Simulation summary

BaBeAsH (space group P3m1) by MACE-MPA-0 (machine-learned potential) (remark: without LO-TO splitting) → maximum zone-center phonon frequency (no LO-TO splitting) 1387 cm⁻¹
TiSnS3Se (space group Pm) by rVV10 → lowest optical phonon frequency at Γ (imaginary shown as negative) -72.70 cm⁻¹
HfTi2Ag3 (space group P4/mmm) by DFT-PBEsol → calculated bandgap energy 0.00 eV
HfTiSi2 (space group Pmn21) by hybrid DFT (HSE06) (remark: doubtful: it includes the strain energy of another functional's geometry) → formation energy from the elements -0.85 eV/atom
Be3ZnSeTe3 (space group Pm), +2% biaxial strain in the (100) plane by GFN1-xTB (tight binding) → lowest optical phonon frequency at Γ (imaginary shown as negative) 64.80 cm⁻¹
IrPt2Al3 (space group Cmmm) by optB86b-vdW → calculated bandgap energy 0.00 eV
Sc2In2Se5S (space group Cm), on the lattice of Y2In2Se5S by HSE06+D3(BJ) → calculated bandgap energy 1.39 eV
LuWN3 (space group P21/m) by MS0 → harmonic average of the effective mass of holes over crystal directions 0.724 m_0
In2C3 (space group C2/m) by DFT (LDA) (remark: doubtful: it includes the strain energy of another functional's geometry) → formation energy from the elements 0.92 eV/atom
AsPS3 (space group Pc) by r²SCAN+D3(BJ) → formation energy from the elements -0.25 eV/atom
Pd5AuAg2 (space group P2/m) by HISS → calculated bandgap energy 0.00 eV
ZrPd2In (space group Fm-3m) by DFT (r2SCAN) → average DOS within approximately ±0.2 eV of the Fermi level 0.652 states/eV per atom, average electron speed at the Fermi level 4.182 10⁵ m/s, shear modulus (VRH average) 38.25 GPa, VRH Young's modulus 105.9 GPa, stiffness matrix element C11 175.8 GPa, stiffness matrix element C12 140.6 GPa
Ti6C (space group P-31m), on the lattice of Ti6N by MS0 → average DOS within approximately ±0.2 eV of the Fermi level 0.631 states/eV per atom
ZrSSe (space group P21/m), +1.5% biaxial strain in the (100) plane, other dimensions held by GW (G0W0@PBE) (remark: doubtful: the result may have an error that comes from the set-up or the analysis) → calculated smallest direct gap 1.627 eV
ZnAl2GeN4 (space group Pm) by DFT-PBEsol → formation energy from the elements -0.84 eV/atom
RbScTe2 (space group P63/mmc) by DFT (LDA) → harmonic average of the effective mass of holes over crystal directions 0.294 m_0, shear modulus (VRH average) 21.11 GPa, VRH Young's modulus 53.19 GPa, stiffness matrix element C11 60.60 GPa, stiffness matrix element C12 23.86 GPa
TaMn (space group Pm-3m) by DFT-PBEsol → cell volume per atom 13.9 A^3/atom
PtAl7 (space group P-1) by PET-OMAD-S (machine-learned potential) → incompressibility 100 GPa
SrAg2Te2 (space group I4/mmm) by DFT (r2SCAN) → lowest optical phonon frequency at Γ (imaginary shown as negative) 52.06 cm⁻¹
KSrI3 (space group Cmcm), at 4 GPa by sX-LDA → calculated bandgap energy 3.90 eV
YCuAl5 (space group P4/mmm) by HSEsol → average DOS within approximately ±0.2 eV of the Fermi level 0.270 states/eV per atom
Pb3SnSe3Te (space group R3m) by hybrid DFT (HSE06) → calculated bandgap energy 0.68 eV
InAlBP3 (space group Cm), -1.2% uniaxial strain along [010] by DFT-PBEsol → E_strained − E_unstrained 1.187 meV atom⁻¹, uniaxial stress (tension positive) -1.710 GPa
L21 FeCo2Ga, +2.4% biaxial strain in the (001) plane, other dimensions held by DFT (r2SCAN) → calculated bandgap energy 0.00 eV; vs observed: unstrained FeCo2Ga (Fm-3m): band gap 0 eV (metallic, no gap)